Within r²SCAN+rVV10, Ga9Ba11C60 in Amm2, no. 38 is found to have a mean atomic volume of 15.1 Å³/atom. Ni18ZnGa11Al6 in Pm was studied in r²SCAN, where its mean atomic volume equals 11.8 Å³/atom. Within r²SCAN, Ta3CsS6 in P63/mcm, no. 193 is found to have a mean atomic volume of 26.2 Å³/atom. Zr3HfN in Pmn21, no. 31 was studied in r²SCAN, where its mean atomic volume equals 19.2 Å³/atom. InKGe4Se6S4 in I-4, no. 82 was studied in r²SCAN+rVV10, where its mean atomic volume equals 34.0 Å³/atom. Within r²SCAN, Al3Ru8Ge4Si3 in R-3m, no. 166 is found to have a mean atomic volume of 14.1 Å³/atom. Within r²SCAN+U, TiCrCa2O6 in P21/c, no. 14 is found to have a mean atomic volume of 10.8 Å³/atom. Within r²SCAN, Y5Si3 in I4/mcm is found to have a mean atomic volume of 24.3 Å³/atom. Within HSE, MgP2H4 in I-42d is found to have a mean atomic volume of 22.1 Å³/atom. Mo4V2N7 in P63mc, no. 186 was studied in r²SCAN, where its mean atomic volume equals 9.4 Å³/atom. stannic oxide (SnO2) in Fd-3m, no. 227 was studied in r²SCAN, where its mean atomic volume equals 14.8 Å³/atom. As measured, SnO2 (P42/mnm) has a volume of 11.92 Å³/atom (diffraction). Within GGA-PBEsol, TaTiN3 in Cmcm, no. 63 is found to have a mean atomic volume of 10.3 Å³/atom. Within r²SCAN, Ti2NaO3 in P-3m1, no. 164 is found to have a mean atomic volume of 10.4 Å³/atom. RaRuS2O8 in P-3, no. 147 was studied in HSE, where its mean atomic volume equals 14.0 Å³/atom. Ru3Ba4O10 in Cmce, no. 64 was studied in r²SCAN, where its mean atomic volume equals 14.8 Å³/atom. Ti3Zr4Ge2C6 in P63/mmc, no. 194 was studied in GGA-PBEsol, where its mean atomic volume equals 13.0 Å³/atom. Li2HfTiAl4 in P4/mmm was studied in r²SCAN, where its mean atomic volume equals 16.0 Å³/atom. Ga4Zr10Sc2C7Br in P63/mmc, no. 194 was studied in r²SCAN, where its mean atomic volume equals 16.3 Å³/atom. Within r²SCAN, ZnSr2O2Cl2 in I4/mmm, no. 139 is found to have a mean atomic volume of 18.0 Å³/atom. Within r²SCAN+rVV10, ZnP6ON10 in C2/m is found to have a mean atomic volume of 10.2 Å³/atom. Ge3As2Te6 in P63mc, no. 186 was studied in rev-vdW-DF2, where its mean atomic volume equals 27.8 Å³/atom. Within r²SCAN+U, ilmenite cadmium titanium oxide in R-3, no. 148 is found to have a mean atomic volume of 11.8 Å³/atom. When CdTiO3 (R-3) is measured, the volume is 11.85 Å³/atom (diffraction). silicon carbide (SiC) in P-3m1, no. 164 was studied in r²SCAN, where its mean atomic volume equals 10.5 Å³/atom. Experiment gives SiC (R3m) a volume of 10.33 Å³/atom (diffraction). Within r²SCAN, CeNb3O9 in Pmma is found to have a mean atomic volume of 13.8 Å³/atom.